Simulation summary

Compound & Space group & System & Theory & Remark & Result & lab value \\
\hline
BeZn$_{4}$Se$_{2}$Te$_{3}$ & Cm & under 3 GPa & DFT-PBEsol & - & static ε$_{r}$ 10 & - \\
MgNiCuZn & F-43m & at 5 GPa & TM & - & computed energy band gap 0.0 eV & - \\
Sr$_{3}$Mg$_{2}$Cu$_{2}$As$_{4}$ & P$\bar{3}$m1 & - & hybrid DFT (HSE06) & - & wavenumber of the lowest-lying optical phonon at the Brillouin zone centre (negative if imaginary) 55.10 cm⁻¹ & - \\
3R-GaSe & - & - & LDA (VWN) & - & computed direct gap E$_{g}$,dir 0.790 eV & band gap = 2.1 eV (Photoluminescence) \\
Pb$_{2}$O$_{3}$ & P2$_{1}$/c & under 12 GPa & SevenNet-0 (machine-learned potential) & - & cell volume per atom 14 A^3/atom & Pb2O3 (P21/c) at ambient pressure: volume = 15.28 Å³/atom (diffraction) \\
Sc$_{2}$TiAlC & P4/mmm & - & DFT (LDA) & - & formation energy -0.6 eV/atom & - \\
Ca$_{4}$Cl$_{5}$F$_{3}$ & Pm & - & HISS & - & computed energy band gap 7.2 eV & - \\
Rb2ZrCl6 & R-3 & - & r2SCAN+D3(BJ)-ATM & - & cell volume per atom 29 A^3/atom & Rb2ZrCl6 (Fm-3m): volume = 29.29 Å³/atom (diffraction) \\
In$_{2}$NP & P3m1 & (0001) in-plane biaxial strain of +1.5% & DFT (r2SCAN) & without LO-TO splitting & top zone-centre optical mode 540 cm⁻¹ & - \\
Cs$_{3}$Au$_{2}$I & P4/mmm & - & SevenNet-0 (machine-learned potential) & - & cell volume per atom 45 A^3/atom & - \\
PdO$_{2}$ & R$\bar{3}$m & - & LDA+U & doubtful: it relaxed to a cell whose proportions differ from the given one's by over 8% & C44 19.29 GPa; Voigt-Reuss-Hill Poisson ratio ν$_{VRH}$ 0.299 & - \\
VRu2Zn & P4/mmm & -1.5% uniaxial strain along [110] & MS-B86bl & - & electronic DOS in a window of about ±0.2 eV centered on the Fermi energy 0.659 states/eV per atom; Fermi-surface average of v$_{F}$ 3.635 10⁵ m/s; total energy per atom referenced to zero strain 3.105 meV atom⁻¹; uniaxial stress (+ tensile, − compressive) -4.838 GPa & - \\
Sc$_{2}$InAlN$_{4}$ & C2/m & - & rVV10 & doubtful & CBM effective mass 0.65 m_0 & - \\
Zr$_{2}$MgIn & Pmmm & - & HISS & without LO-TO splitting & top zone-centre optical mode 254 cm⁻¹ & - \\
SrMgCuGa & R3m & - & DFT-PBEsol & - & formation energy -0.2 eV/atom & - \\
ScHfZr$_{3}$ & Cm & (001) in-plane biaxial strain of +0.8% & DFT-PBEsol & - & cell volume per atom 22 A^3/atom & - \\
MgTe & F-43m & +6.75% shear strain between [001] and [110] & DFT (LDA) & - & one-third of the trace of the high-frequency dielectric tensor 5.694; static refractive index n(0) averaged over directions 2.386 & - \\
C15 SrPd$_{2}$ & - & - & optB86b-vdW & - & cell volume per atom 20 A^3/atom & volume = 19.97 Å³/atom (diffraction) \\
HfV$_{2}$WN$_{4}$ & Pmm2 & - & DFT-PBEsol & without LO-TO splitting & top zone-centre optical mode 739 cm⁻¹ & - \\
sphalerite-type CdSe & - & - & hybrid DFT (HSE06) & - & computed energy band gap 1.6 eV & band gap = 1.67 eV (zincblende) \\
Pb$_{5}$S$_{4}$Se & R$\bar{3}$m & - & PET-OMAD-S (machine-learned potential) & - & B$_{0}$ 52 GPa & - \\
Ge$_{2}$N$_{2}$O & Cmc2$_{1}$ & (001) in-plane biaxial strain of +0.8% & DFT (r2SCAN) & - & static ε$_{r}$ 7 & - \\
In$_{2}$Ga$_{3}$P$_{3}$As$_{2}$ & R3m & (11$\bar{2}$0) in-plane biaxial strain of +0.5% & MACE-MPA-0+D3(BJ) (machine-learned potential) & - & wavenumber of the lowest-lying optical phonon at the Brillouin zone centre (negative if imaginary) 38.29 cm⁻¹ & - \\
In$_{4}$AuSbAs$_{4}$ & Imm2 & - & MACE-MPA-0 (machine-learned potential) & - & cell volume per atom 30 A^3/atom & - \\
AuAsCO & P21/m & - & r2SCAN+D3(BJ) & - & formation energy 0.0 eV/atom & - \\
Ca$_{3}$SSe$_{2}$ & P$\bar{3}$m1 & under 0.5 GPa & MS2 & - & computed energy band gap 2.5 eV & - \\
HfNiTi2Si4 & Pm & - & PET-OMat-S (machine-learned potential) & - & cell volume per atom 15 A^3/atom & - \\
Hg4MgSe4Te & Imm2 & - & DFT-PBEsol & - & wavenumber of the lowest-lying optical phonon at the Brillouin zone centre (negative if imaginary) 17.20 cm⁻¹ & - \\
Cs$_{2}$Ac$_{2}$SeS$_{3}$ & Pm & +0.8% [100] uniaxial strain & hybrid DFT (HSE06) & - & computed direct gap E$_{g}$,dir 3.426 eV & - \\
NbTiMo$_{4}$ & Cmmm & - & DFT-PBEsol & without LO-TO splitting & top zone-centre optical mode 271 cm⁻¹ & - \\
Ta3NbAs4S4 & Pm & - & hybrid DFT (HSE06) & - & formation energy -0.6 eV/atom & - \\
NaRhS$_{2}$ & P$\bar{3}$m1 & - & hybrid DFT (HSE06) & - & computed direct gap E$_{g}$,dir 2.314 eV & - \\